Calculated properties

According to WC, TiO2 in P42/nmc, tetragonal has a cell volume per atom of 9.7 Å³/atom. When TiO2 (P42/mnm) is measured, the volume is 10.41 Å³/atom (diffraction).
At the DFT (PBE) level, ordered Hg0.5Mg0.5S in P3m1, trigonal (-1% uniaxial strain along [0001]) shows a lowest zone-centre optic mode frequency (negative when imaginary) of 47.39 cm-1.
At the r2SCAN meta-GGA level, FeB-type TiSi in Pnma, orthorhombic (+1% uniaxial strain along [100]) shows an average DOS within approximately ±0.2 eV of the Fermi level of 0.286 states/eV per atom.
At the DFT (PBEsol) level, PbCs2O3 in Cmc21, orthorhombic (at 2 GPa) shows a cell volume per atom of 21.2 Å³/atom.